Simulation summary

GGA-PBEsol run on Mg4Zn4TeSe7 (space group Pm) finished: theoretical band gap = 0.9 eV
GGA-PBEsol run on MgGeO3 (space group C2/m), (100) surface, 5.3 Å film finished: theoretical band gap = 1.8 eV [experiment: bulk MgGeO3 (Pbca): optical gap = 5.68 eV (polycrystal, 295 K, diffuse reflectance)]
rSCAN run on WMoTe4 (space group Pmma, No. 51) finished: theoretical band gap = 0.9 eV
GGA-PBEsol run on GaAl2P3(11-20) (space group P3m1, No. 156), film thickness 9.7 Å finished: theoretical band gap = 0.9 eV
SCAN run on Sn2S3Se (space group Pm), sheet, 1 layer finished: theoretical band gap = 1.3 eV
GGA-PBE run on PtPdSi (space group P-62m, No. 189) finished: theoretical band gap = 0.0 eV
LDA run on PtS2 (space group P-3m1), sheet, 2 layers finished: theoretical band gap = 0.7 eV [experiment: PtS2 (1T layered, P-3m1): band gap = 1.03 eV (few layers, film, 3.8 nm, 77 K, STS)]
HSE06@PBE run on M'-YTaO4(010) (space group P2/c, No. 13), film thickness 16.6 Å finished: theoretical band gap = 6.0 eV [experiment: bulk YTaO4 (P2/c): band gap = 5.1 eV (powder, absorption edge and luminescence excitation)]
GGA-PBE run on Zr2SiGe(010) (space group P21/m, No. 11), film thickness 7.7 Å finished: theoretical band gap = 0.0 eV
HSE06@PBE run on HfO2(001) (space group Pbca, No. 61), film thickness 15.3 Å finished: theoretical band gap = 5.4 eV [experiment: bulk HfO2 (monoclinic, P21/c): band gap = 5.7 eV]
GGA-PBEsol run on CuPt-ordered InGaP2(11-20), film thickness 6.1 Å finished: theoretical band gap = 0.6 eV [experiment: bulk InGaP2 (CuPt-ordered, R3m): band gap = 1.8 eV (298 K, spontaneously ordered sample, approximate value)]
GGA-PBE run on Cr2MoWN4 (space group P2/m, No. 10) finished: theoretical band gap = 0.0 eV